Computed values

According to GGA-PBEsol, monoclinic MgGeAl₂In₂Se₈ (Cm) (on the lattice of MgGeAl2In2S8) has an average DOS within approximately ±0.4 eV of the Fermi level of 0.131 states/eV per atom.

According to EAM (force field), Ti3Cu4 (I4/mmm) (-1.2% biaxial strain in the (001) plane) (remark: doubtful: it relaxed to a cell whose proportions differ from the given one's by over 8%) has a cell volume per atom of 14.4 Å³ per atom. Experimentally, unstrained Ti3Cu4 (I4/mmm) has a volume of 13.86 Å³/atom (diffraction).

According to PBEsol+DMFT, triclinic CuAs₂O₆ (P1̄) has a maximum PM-phase persistent d-shell moment of 0.841 μB and a maximum instantaneous local moment of a d shell of 0.933 μB.

According to r²SCAN, tetragonal MnAl (P4/mmm) (+1.5% uniaxial strain along [110]) has a magnetic moment of 1.32 μB/atom.

At the HSEsol level, hexagonal InAl₂C (P6₃/mmc) shows a calculated band gap of 0.00 eV.

At the r²SCAN level, orthorhombic PbCdSnTe₃ (Imm2) shows a cell volume per atom of 31.8 Å³ per atom.

According to HSE, tetragonal Cd₂FeO₃Cl (P4/nmm) has a maximum spin magnetic moment on a single atom of 4.183 μB.

At the r²SCAN level, tetragonal Ca₄Ti₃O₁₀ (I4/mmm) shows a reciprocal of the direction-averaged inverse hole effective mass of 1.296 m_0.